{"formula": "Mg4RhAg3", "sg": "No. 123", "xc": "r2SCAN meta-GGA", "V/N [Å^3/atom]": 17.1}
{"formula": "CaY2S4", "sg": "No. 62", "xc": "r2SCAN meta-GGA", "V/N [Å^3/atom]": 23.7}
{"formula": "CuC6N4H6", "sg": "No. 14", "xc": "r2SCAN+rVV10", "V/N [Å^3/atom]": 10.0, "experiment": "volume 10.61 Å³/atom (123 K, diffraction)"}
{"formula": "KTl(CN)4", "sg": "No. 88", "xc": "r2SCAN+rVV10", "V/N [Å^3/atom]": 19.7, "experiment": "volume 21.34 Å³/atom (295 K, diffraction)"}
{"formula": "Hf4CuSi3", "sg": "Pmm2", "xc": "r2SCAN+rVV10", "V/N [Å^3/atom]": 16.9}
{"formula": "Th2AgZnSi2", "sg": "No. 187", "xc": "r2SCAN+rVV10", "V/N [Å^3/atom]": 21.6}
{"formula": "Tl2MnCl4", "sg": "No. 11", "xc": "r2SCAN+rVV10", "V/N [Å^3/atom]": 28.5}
{"formula": "SmHfF7", "sg": "No. 14", "xc": "r2SCAN meta-GGA", "V/N [Å^3/atom]": 15.7}